Computed values

With optB88-vdW, we obtain for dibarium nitride [R3̄m, no. 166] (biaxially strained by +2% in the (0001) plane) a volume of 34 Å³/atom. Measurements on unstrained Ba2N (R-3m) find a volume of 35.03 Å³/atom (293 K, diffraction).

With DFT (r2SCAN), we obtain for CsCl-type cobalt aluminide (P = 5 GPa) a volume of 11 Å³/atom.

Calculations on InAl₂PAs₂ [I4̄m2, no. 119] (biaxially strained by +1.5% in the (001) plane) with PET-OMat-S (machine-learned potential) yield a volume of 25 Å³/atom.

With PET-OMat-S (machine-learned potential), we obtain for CaNi2As2 [I4/mmm] a volume of 17 Å³/atom.

Calculations on MgCd₅ [P6̄2m, no. 189] with PET-OMAD-S (machine-learned potential) (remark: doubtful: it relaxed to a cell whose proportions differ from the given one's by over 8%) yield a volume of 21 Å³/atom.

With BLYP, we obtain for boron nitride [F4̄3m, no. 216] (biaxially strained by +1% in the (001) plane) a volume of 6 Å³/atom. When unstrained BN (F-43m) is measured, the volume is 5.91 Å³/atom (diffraction).

Calculations on elpasolite cesium silver bismuth bromide with DFT (PBE) yield a volume of 38 Å³/atom.

With SevenNet-0 (machine-learned potential), we obtain for rocksalt tantalum carbide [Fm3̄m, no. 225] a volume of 11 Å³/atom. Experiment gives TaC (Fm-3m) a volume of 11.04 Å³/atom (diffraction).

Calculations on Li3Au [Fm-3m] (+1.5% uniaxial strain along [001]) with DFT (PBEsol) yield a volume of 15 Å³/atom. When unstrained Li3Au (Fm-3m) is measured, the volume is 15.64 Å³/atom (diffraction).

Calculations on A15 Nb₃Ir with PET-OMAD-S (machine-learned potential) yield a volume of 17 Å³/atom. When Nb3Ir (Pm-3n) is measured, the volume is 16.92 Å³/atom (diffraction).

With DFT (PBE), we obtain for TaMo₃ [P4/mmm, no. 123] a volume of 16 Å³/atom.

With DFT (PBEsol), we obtain for WVN₂ [P6̄m2, no. 187] a volume of 9 Å³/atom.

Calculations on CsCl-type YZn (biaxially strained by +2% in the (001) plane) with AM05 yield a volume of 22 Å³/atom. Experimentally, unstrained YZn (Pm-3m) has a volume of 22.90 Å³/atom (diffraction).

With DFT (PBEsol), we obtain for AlHfC₂ [P6̄m2, no. 187] a volume of 13 Å³/atom.

With DFT (PBEsol), we obtain for SnSi₅ [I4̄m2, no. 119] a volume of 22 Å³/atom.

Calculations on L12 Ag₃In (biaxially strained by -1% in the (001) plane) with MACE-MPA-0 (machine-learned potential) yield a volume of 19 Å³/atom. In the lab, unstrained Ag3In (Pm-3m) shows a volume of 17.79 Å³/atom (diffraction).

Calculations on TiNbN [P3m1, no. 156] with DFT (PBE) yield a volume of 13 Å³/atom.

Calculations on TiNiSb [F-43m] with DFT (PBEsol) yield a volume of 17 Å³/atom. Measurements on it find a volume of 16.92 Å³/atom (diffraction).

With DFT (LDA), we obtain for 3C-SiC [F-43m] a volume of 10 Å³/atom. As measured, it has a volume of 10.35 Å³/atom (diffraction).

Calculations on rocksalt lead telluride [Fm3̄m, no. 225] with revTPSS yield a volume of 34 Å³/atom. Experimentally, it has a volume of 29.18 Å³/atom (diffraction).

With MS2, we obtain for rocksalt barium selenide [Fm3̄m, no. 225] (biaxially strained by -1.5% in the (001) plane) a volume of 35 Å³/atom. Experiment gives unstrained BaSe (Fm-3m) a volume of 35.94 Å³/atom (diffraction).

With rSCAN, we obtain for half-Heusler LiMgP [F-43m] a volume of 18 Å³/atom.

Calculations on anatase TiO2 [I41/amd] (-1% biaxial strain in the (001) plane) with DFT (PBE) yield a volume of 12 Å³/atom. Experiment gives unstrained TiO2 (I41/amd) a volume of 12.01 Å³/atom (diffraction).

Calculations on AuCu3-type YIn₃ (P = 2 GPa) with PET-OMAD-S (machine-learned potential) yield a volume of 23 Å³/atom. Experimentally, YIn3 (Pm-3m) at ambient pressure has a volume of 24.33 Å³/atom (diffraction).